crystal & space group & case & functional & remark & result & experiment \\
\hline
KLaHf$_2$O$_6$ & I$\bar{4}$2m, tetragonal & -1.5% [001] uniaxial strain & vdW-DF & - & ΔE vs. the undeformed cell 2.739 meV/atom; longitudinal stress in uniaxial tension (+) or compression (−) -4.218 GPa & - \\
Zn4Te3S & P-43m & -0.8% biaxial strain in the (001) plane & DFT-PBE & doubtful & electron effective mass 0.11 m_0 & - \\
SnCSi & Cm, monoclinic & - & PET-OMAD-S (machine-learned potential) & - & atomic volume 16.6 Å³ per atom & - \\
MgCd2ZnO4 & R3m & - & DFT (LDA) & - & E$_{form}$ -1.59 eV per atom & - \\
NbFeBi & F-43m & on the lattice of NbFeSb & DFT-r2SCAN & - & G$_H$ 77.42 GPa; isotropic Young's modulus in the Voigt–Reuss–Hill (VRH) scheme 206.9 GPa; c$_{11}$ 377.3 GPa; c$_{12}$ 127.3 GPa; c$_{44}$ 55.61 GPa & - \\
NbTaC2 & R-3m & - & DFT-PBEsol & - & DOS near E$_F$ (about ±0.2 eV) 0.335 states/eV per atom; mean Fermi velocity ⟨v$_F$⟩ 7.514 10⁵ m/s & - \\
WTi3Si2Ge2 & Pm & - & DFT-PBEsol & - & atomic volume 15.1 Å³ per atom & - \\
Sc$_2$GaAlO$_6$ & R3, rhombohedral & - & DFT (LDA) & - & electron effective mass 0.72 m_0 & - \\
In3GaSbAs3 & R3m & -1% biaxial strain in the (0001) plane & DFT-PBE & - & atomic volume 29.3 Å³ per atom & - \\
Ga$_3$Al$_3$Sb$_2$N$_4$ & Cm, monoclinic & - & DFT-PBEsol & - & atomic volume 15.0 Å³ per atom & - \\
Ni$_3$Fe & R$\bar{3}$m, rhombohedral & -0.5% biaxial strain parallel to (11$\bar{2}$0) & DFT-PBEsol & - & lattice parameter c 24.06 angstrom; ρ$_{calc}$ 9.175 g cm⁻³; mean NN distance 2.452 angstrom; shortest Fe–X distance (X in the first shell) 2.451 angstrom; first-shell Fe bond distance (max.) 2.469 angstrom; strain perpendicular to the (11$\bar{2}$0) plane 0.370 % & - \\
CsBr & Fm$\bar{3}$m, cubic & with the lattice vectors of CsCl & PBE+D3(BJ) & without LO-TO splitting & highest-frequency Γ mode without LO–TO splitting 96 1/cm & unstrained CsBr (Pm-3m): highest zone-centre phonon = 76.39 cm⁻¹ (measured phonon dispersion) \\
B$_2$NAs & Pm, monoclinic & - & AM05 & - & DOS near E$_F$ (about ±0.4 eV) 0.123 states/eV per atom & - \\
ZrTi$_3$Si$_4$ & Pm, monoclinic & - & DFT-PBE & - & DOS near E$_F$ (about ±0.2 eV) 0.316 states/eV per atom & - \\
CdSnS$_2$ & R$\bar{3}$m, rhombohedral & - & DFT-r2SCAN & - & calculated smallest valence-to-conduction band gap at the same k-point 0.913 eV & - \\
wurtzite AlN & - & - & SCAN & - & atomic volume 10.3 Å³ per atom & volume = 10.43 Å³/atom (diffraction) \\